Calculated properties

## Sn$_{3}$O$_{4}$ (P2$_{1}$/c)
r2SCAN+rVV10 results
computed E$_{gap}$: 2.0 eV
measured: Sn3O4 (P21/c): band gap = 2.46 eV (powder, nanostructure, UV-vis diffuse reflectance)

## ordered HfS$_{1.25}$Se$_{0.75}$ (P3m1), Sc dopant on a Hf site (ScHf) (site 2 of 4), 1 in 12
rVV10 results
substitution energy: 0.2 eV

## PdNi$_{7}$ (R-3m), (11-20) slab, 5.0 Å film
DFT (PBEsol) results
γ$_{surf}$: 2.5 J/m^2

## Al2BAs3, (010) film, about 11 Å thick (on the ordered crystal's own axes), with Sb for the outermost As
HSE06 hybrid DFT results
computed E$_{gap}$: 0.0 eV